β-Ca2SiO4 was studied in r²SCAN, where its static dielectric constant equals 12.0. LaSeF (P63/mmc) was studied in r²SCAN, where its static dielectric constant equals 18.7. CdLi2GeO4 (I-42m) was studied in r²SCAN, where its static dielectric constant equals 7.6. Hg2Ge2O5 (C2/m) was studied in HSE06, where its static dielectric constant equals 11.6. Within r²SCAN, Zr2VO9P (Aem2) is found to have a static dielectric constant of 13.0. Within r2SCAN+D4, Hg2SCN (C2/m) is found to have a static dielectric constant of 18.6. Pr4Sc3Rh5O18 (P21/c) was studied in r²SCAN, where its static dielectric constant equals 21.6. Within HSE06, LuKO2 (R-3m) is found to have a static dielectric constant of 13.2. As measured, InYO3 (P63cm) has a static permittivity of 10 (295 K, impedance spectroscopy). Within r²SCAN, InYO3 (R3c) is found to have a static dielectric constant of 13.5. Within r2SCAN+rVV10, Li3NaI4 (Pca21) is found to have a static dielectric constant of 4.6. Li2Si3O7 (Cmc21) was studied in r2SCAN+rVV10, where its static dielectric constant equals 5.0. Pb2GeS4 (P21/c) was studied in r2SCAN+rVV10, where its static dielectric constant equals 26.2. Within r²SCAN, AgNaBr2 (P4/mmm) is found to have a static dielectric constant of 10.0. AlN3Cl2 (C2/m) was studied in r2SCAN+rVV10, where its static dielectric constant equals 5.8. Within r2SCAN+rVV10, YB3O6 (Ibam) is found to have a static dielectric constant of 8.1. Experiment gives CaCl2 (Pnnm) a static permittivity of 10.5 (deformed rutile). Within r2SCAN+rVV10, orthorhombic CaCl2 (Pnnm) is found to have a static dielectric constant of 6.5.